Calculated properties

Calculations on trigonal La2Fe3 in P-3m1, No. 164 with r2SCAN+rVV10 yield a max. atomic-sphere spin moment m_s of 2.63 Bohr magnetons.
With r2SCAN+U, we obtain for monoclinic La2CuMnO6 in C2/m, No. 12 a max. atomic-sphere spin moment m_s of 2.67 Bohr magnetons.
Calculations on orthorhombic Zr3CoC in Cmcm, No. 63 with r2SCAN yield a max. atomic-sphere spin moment m_s of 1.10 Bohr magnetons.
With r2SCAN, we obtain for tetragonal SrFe2As2 in I4/mmm, No. 139 a max. atomic-sphere spin moment m_s of 2.86 Bohr magnetons. Experimentally, it has an ordered moment of 1.01 μB (for Fe, in the slightly orthorhombic phase below 205 K, at 1.5 K, by neutron diffraction, on a powder).
Calculations on monoclinic Ca2MnTiO6 in P21/c, No. 14 with r2SCAN+U yield a max. atomic-sphere spin moment m_s of 2.56 Bohr magnetons, a mean spin-splitting energy over the uppermost 1 eV of the occupied bands of 0.023 eV, an average spin splitting in the lowest 1 eV of unoccupied states of 0.010 eV and a ΔE (lowest non-altermagnetic order minus lowest altermagnetic order) of 0.4 meV per magnetic atom.
Calculations on tetragonal NbTcO4 in I41md, No. 109 with r2SCAN yield a max. atomic-sphere spin moment m_s of 1.03 Bohr magnetons, a mean spin-splitting energy over the uppermost 1 eV of the occupied bands of 0.105 eV, an average spin splitting in the lowest 1 eV of unoccupied states of 0.11 eV and a ΔE (lowest non-altermagnetic order minus lowest altermagnetic order) of 47 meV per magnetic atom.
With r2SCAN, we obtain for NbMoCo6 in Pmm2 a max. atomic-sphere spin moment m_s of 1.69 Bohr magnetons.
With r2SCAN, we obtain for orthorhombic WCoNiRu in Pmmm, No. 47 a max. atomic-sphere spin moment m_s of 1.49 Bohr magnetons.
With r2SCAN+rVV10, we obtain for monoclinic K2LiNp2S6 in C2/m, No. 12 a max. atomic-sphere spin moment m_s of 2.64 Bohr magnetons.
With r2SCAN, we obtain for orthorhombic VZn5 in Cmmm, No. 65 a max. atomic-sphere spin moment m_s of 1.91 Bohr magnetons.
With r2SCAN+U, we obtain for tetragonal FeScTeO6 in P42nm, No. 102 a max. atomic-sphere spin moment m_s of 4.05 Bohr magnetons and a ΔE (lowest non-altermagnetic order minus lowest altermagnetic order) of -8.5 meV per magnetic atom.
With r2SCAN+U, we obtain for orthorhombic SrCaCoF7 in Pnma, No. 62 a max. atomic-sphere spin moment m_s of 3.12 Bohr magnetons and a ΔE (lowest non-altermagnetic order minus lowest altermagnetic order) of -0.1 meV per magnetic atom.
With r2SCAN+U+rVV10, we obtain for monoclinic Pb2CrCl6 in P21/c, No. 14 a max. atomic-sphere spin moment m_s of 3.45 Bohr magnetons and a ΔE (lowest non-altermagnetic order minus lowest altermagnetic order) of -0.5 meV per magnetic atom.
With r2SCAN+U+rVV10, we obtain for monoclinic (NH4)3Fe(PO3F)2F2 in P21/m, No. 11 a max. atomic-sphere spin moment m_s of 4.03 Bohr magnetons.
Calculations on tetragonal SrAcCrO4 in I4mm, No. 107 with r2SCAN+U yield a max. atomic-sphere spin moment m_s of 2.35 Bohr magnetons.
With r2SCAN, we obtain for orthorhombic AmVO4 in Fddd, No. 70 a max. atomic-sphere spin moment m_s of 5.42 Bohr magnetons.